Calculated properties

Formula  Symmetry  System  Theory  Remark  Result  lab value
Cd4 S2 Se1 Te1  I-42m, No. 121  -  TPSSh  -  calculated minimum vertical band gap 1.425 eV  -
ordered LaAl<sub>0.25</sub>Ga<sub>0.75</sub>  Cm, No. 8  (001) plane strained biaxially by -1%  CHGNet 0.3.0 (machine-learned potential)  doubtful: it relaxed to a cell whose proportions differ from the given one's by over 8%  strain energy E<sub>s</sub> 0.705 meV/atom; average in-plane stress (tensile positive) -0.417 GPa  -
zinc-blende Si<sub>0.5</sub>Ge<sub>0.5</sub>  -  under uniaxial strain of +1.2% in the [001] direction  DD-RSH-CAM  -  calculated energy gap 0.9 eV  Si0.5Ge0.5 (alloy, amorphous): optical gap = 1.45 eV (film, hydrogenated a-Si,Ge:H, about 50 at.% Ge, glow discharge, Tauc plot)
Ag2 Pt1  I4/mmm, No. 139  -  SCAN  -  density of states N(E) averaged over approximately E<sub>F</sub> ± 0.2 eV 0.357 states/eV per atom; mean carrier speed at the Fermi energy 9.324 10⁵ m/s  -
Heusler Co<sub>2</sub>FeIn  Fm-3m, No. 225  -  DFT-r2SCAN  without LO-TO splitting  highest Γ-point phonon frequency 241 1/cm  -
Au1 Cu2 S4 Si1  I-42m, No. 121  -  DFT-r2SCAN  -  ab-plane electron-phonon resistivity at 300 K 111.2 uOhm cm; phonon-limited electrical resistivity ρ<sub>c</sub> at 300 K 174.5 uOhm cm; λ<sub>e</sub>-ph 0.516; electron mean free path (EMFP) at 300 K 2.074 nm  -
Sb2 Si2 Ta1 V1  P4mm, No. 99  -  DFT-r2SCAN  -  mean atomic volume 17 Å³ per atom  -
Al1 O3 Sc1  R-3, No. 148  -  TASK  doubtful  hole conductivity effective mass (directional harmonic mean) 2.198 m0  -
D03 Fe<sub>3</sub>Al  -  (001) plane strained biaxially by +2%  SevenNet-0 (machine-learned potential)  -  mean atomic volume 12 Å³ per atom  -
SbRuO3  R3c  -  SOGGA11  -  stiffness matrix element C33 214.8 GPa; stiffness matrix element C44 101.8 GPa; highest Γ-point phonon frequency of the simulation cell 560.0 1/cm; VRH Poisson's ratio 0.335; polycrystalline longitudinal elastic wave velocity v<sub>l</sub> 5.604 km s⁻¹; shear sound speed (polycrystalline) 2.794 km s⁻¹  -
Al1 Ru3 Ta2  P4/mmm, No. 123  -  mBEEF  -  density of states N(E) averaged over approximately E<sub>F</sub> ± 0.2 eV 0.745 states/eV per atom  -
Cu1 Hf2 Mo1  Fm-3m, No. 225  in the Hf<sub>2</sub>MoPd lattice  DFT-HSE06  -  calculated energy gap 0.0 eV  -
Hf2 Te6 Ti1  P-3m1, No. 164  -  vdW-DF-cx  -  density of states N(E) averaged over approximately E<sub>F</sub> ± 0.2 eV 0.402 states/eV per atom  -
Ba4Pb2BiAsSb2  Pm  -  DFT-PBEsol  -  lowest Γ-point phonon frequency excluding acoustic modes (imaginary reported as negative) 21.96 1/cm  -
In3 O4 V1  Imm2, No. 44  -  DFT-PBEsol  -  hole conductivity effective mass (directional harmonic mean) 0.360 m0  -
Br4 I2 K2 Te1  C2/m, No. 12  -  v2-sregTM  -  electron effective mass m* 0.61 m0  -
B1 N1  F-43m, No. 216  under uniaxial strain of -0.5% in the [111] direction  PET-OMat-S+D3(BJ) (machine-learned potential)  -  mean atomic volume 6 Å³ per atom  unstrained B1 N1 (F-43m): volume = 5.91 Å³/atom (diffraction)
wolframite-type ScTaO<sub>4</sub>  -  under uniaxial strain of -1% in the [010] direction  DFT-HSE06  -  calculated minimum vertical band gap 5.826 eV; strain energy E<sub>s</sub> 0.672 meV/atom; σ (uniaxial, tension positive) -1.853 GPa  -
Na3 S3 Se1 V1  R3m, No. 160  -  DFT-PBEsol  -  VRH shear modulus G 3.54 GPa; Hill-averaged Young's modulus 9.40 GPa; stiffness matrix element C11 14.63 GPa; stiffness matrix element C12 5.96 GPa; stiffness matrix element C13 7.91 GPa  -
Ge4 Si1 Sn7  P3m1, No. 156  -  MACE-MPA-0 (machine-learned potential)  -  mean atomic volume 30 Å³ per atom  -
Cr1 Pb2  P6<sub>2</sub>22, No. 180  -  DFT-PBEsol  not the ground state  mean atomic volume 25 Å³ per atom  -
Li1 Mg1 Pt1 Sn1  F-43m, No. 216  -  DFT-HSE06  -  calculated energy gap 0.0 eV  -
B1 F1 Te1  Amm2, No. 38  -  r2SCAN+D3(BJ)  -  electron effective mass m* 0.53 m0  -
C1 Si7  P-4m2, No. 115  -  MEAM (force field)  -  mean atomic volume 18 Å³ per atom  -